crystal, space group, system, functional, remark, volume [Å^3/atom], lab value
In₃GaSe₂S₂, #156, under biaxial strain of -4.5% in the (0001) plane, PBE+D3(BJ), -, 24.9, -
Ir₂PtCuAl₈, #21, -1.2% strain applied along the [001] axis, MACE-MPA-0 (machine-learned potential), -, 15.7, -
Au₃CuNi₂Sn₂, #38, -1.2% strain applied along the [100] axis, PBEsol, -, 16.3, -
HfSi₃C₂Ge₂, #156, -, MACE-MPA-0 (machine-learned potential), -, 15.1, -
Ga₃AlO₆, #8, +2% strain applied along the [001] axis, GFN1-xTB (tight binding), -, 11.2, -
TiTaC₂, #166, -, PET-OMat-S (machine-learned potential), -, 10.7, -
CdMgSTe, R3m, +2% biaxial strain in the (10-10) plane, PET-MAD-S 1.6 (machine-learned potential), -, 29.4, -
MnTi2O4, Fd-3m, -, PBEsol, -, 10.8, -
CoNi₃, #65, under biaxial strain of +1% in the (001) plane, PBEsol, -, 10.5, -
WC-type tantalum nitride, -, -, LAK, -, 11.1, volume 10.78 Å³/atom (diffraction)
nickel oxide (NiO), #225, under biaxial strain of +2% in the (001) plane, rigid-ion Morse (force field), not the ground state, 9.4, unstrained NiO (Fm-3m): volume 9.12 Å³/atom (diffraction)
LaY₄N₅, #166, -, PET-MAD-S 1.6 (machine-learned potential), -, 15.4, -